First-principles data

Heusler LiPd₂Ga (space group Fm3̄m) by PBEsol → wavenumber of the lowest-lying optical phonon at the Brillouin zone centre (negative if imaginary) 146.9 cm-1
Ge₅Si (space group Imm2), under uniaxial strain of -1% in the [100] direction by LDA → wavenumber of the lowest-lying optical phonon at the Brillouin zone centre (negative if imaginary) 81.78 cm-1
B2 iron rhodium, (001) biaxial strain, ε = -4.5% by PBEsol → wavenumber of the lowest-lying optical phonon at the Brillouin zone centre (negative if imaginary) 196.5 cm-1
CuAu-ordered Al₀.₅Ga₀.₅As by PBE → wavenumber of the lowest-lying optical phonon at the Brillouin zone centre (negative if imaginary) 86.28 cm-1
Sr₂TiNbO₆ (space group P4/mmm) by MACE-MPA-0 (machine-learned potential) → wavenumber of the lowest-lying optical phonon at the Brillouin zone centre (negative if imaginary) -71.26 cm-1
titanium orthosilicate (space group Cmmm) by PBEsol → wavenumber of the lowest-lying optical phonon at the Brillouin zone centre (negative if imaginary) 86.65 cm-1
rutile germania (space group P4₂/mnm), (001) biaxial strain, ε = -2% by PBE → wavenumber of the lowest-lying optical phonon at the Brillouin zone centre (negative if imaginary) 147.6 cm-1, relative permittivity εr (electronic contribution, averaged over directions) 4.475, directionally averaged long-wavelength refractive index 2.115 [expt.: unstrained GeO2 (P42/mnm): electronic permittivity 4.1 (in the basal plane); unstrained GeO2 (tetragonal, rutile, P42/mnm): refractive index 2.05]
LaOBiS2 (space group P4/nmm), -0.75% uniaxial strain along [110] by PET-MAD-S 1.6+D3(BJ) (machine-learned potential) → wavenumber of the lowest-lying optical phonon at the Brillouin zone centre (negative if imaginary) 23.25 cm-1
RbKCa₂F₆ (space group Fm3̄m) by PBE → wavenumber of the lowest-lying optical phonon at the Brillouin zone centre (negative if imaginary) -77.24 cm-1, relative permittivity εr (electronic contribution, averaged over directions) 2.074, directionally averaged long-wavelength refractive index 1.440, extraordinary minus ordinary refractive index 0.000
Au4Ga7Al (space group Amm2) by PET-OMat-S (machine-learned potential) → wavenumber of the lowest-lying optical phonon at the Brillouin zone centre (negative if imaginary) 38.44 cm-1
Sn3SiO8 (space group R-3) by PBEsol → wavenumber of the lowest-lying optical phonon at the Brillouin zone centre (negative if imaginary) 90.16 cm-1, relative permittivity εr (electronic contribution, averaged over directions) 5.220, directionally averaged long-wavelength refractive index 2.285
rutile stannic oxide (space group P4₂/mnm), under uniaxial strain of +0.75% in the [100] direction by PBEsol (remark: doubtful) → wavenumber of the lowest-lying optical phonon at the Brillouin zone centre (negative if imaginary) 105.3 cm-1
AlBNSb (space group P3m1) by rev-vdW-DF2 → wavenumber of the lowest-lying optical phonon at the Brillouin zone centre (negative if imaginary) -48.87 cm-1
Mn₂GaAl₂Ge (space group P4mm) by MACE-MPA-0 (machine-learned potential) → wavenumber of the lowest-lying optical phonon at the Brillouin zone centre (negative if imaginary) 117.0 cm-1
CaPd₂As₂ (space group I4/mmm), (001) biaxial strain, ε = +1% by PBE → wavenumber of the lowest-lying optical phonon at the Brillouin zone centre (negative if imaginary) 10.52 cm-1
cubic calcium zirconium oxide (space group Pm3̄m) by PBEsol → wavenumber of the lowest-lying optical phonon at the Brillouin zone centre (negative if imaginary) -177.0 cm-1, relative permittivity εr (electronic contribution, averaged over directions) 4.686, directionally averaged long-wavelength refractive index 2.165, extraordinary minus ordinary refractive index 0.000 [expt.: CaZrO3 (orthorhombic perovskite, Pnma): refractive index 2.06 (at 589 nm, greatest principal value)]
In₂Ga₂Sb₃As (space group R3m) by PET-OMat-S (machine-learned potential) → wavenumber of the lowest-lying optical phonon at the Brillouin zone centre (negative if imaginary) 28.12 cm-1
YInN₂ (space group R3̄m), 4.5 GPa by PBEsol → wavenumber of the lowest-lying optical phonon at the Brillouin zone centre (negative if imaginary) 116.9 cm-1, relative permittivity εr (electronic contribution, averaged over directions) 8.656
TaWMo₂ (space group Fm3̄m) by SevenNet-0 (machine-learned potential) → wavenumber of the lowest-lying optical phonon at the Brillouin zone centre (negative if imaginary) 74.05 cm-1
PtPd₂NiGe₄ (space group Pm) by PET-OMat-S (machine-learned potential) → wavenumber of the lowest-lying optical phonon at the Brillouin zone centre (negative if imaginary) 78.74 cm-1
RbK₂Mn₂F₇ (space group I4/mmm), (001) biaxial strain, ε = +1% by PBE (remark: not the ground state) → wavenumber of the lowest-lying optical phonon at the Brillouin zone centre (negative if imaginary) 56.90 cm-1
Ga₇N₂P₅ (space group R3m) by PET-OMat-S (machine-learned potential) → wavenumber of the lowest-lying optical phonon at the Brillouin zone centre (negative if imaginary) 44.51 cm-1
KAlNb₂O₆ (space group I4̄2m) by SevenNet-0 (machine-learned potential) → wavenumber of the lowest-lying optical phonon at the Brillouin zone centre (negative if imaginary) -169.1 cm-1
ZrSiC₂ (space group P3m1), under uniaxial strain of +1% in the [11̄00] direction by PBE → wavenumber of the lowest-lying optical phonon at the Brillouin zone centre (negative if imaginary) 36.33 cm-1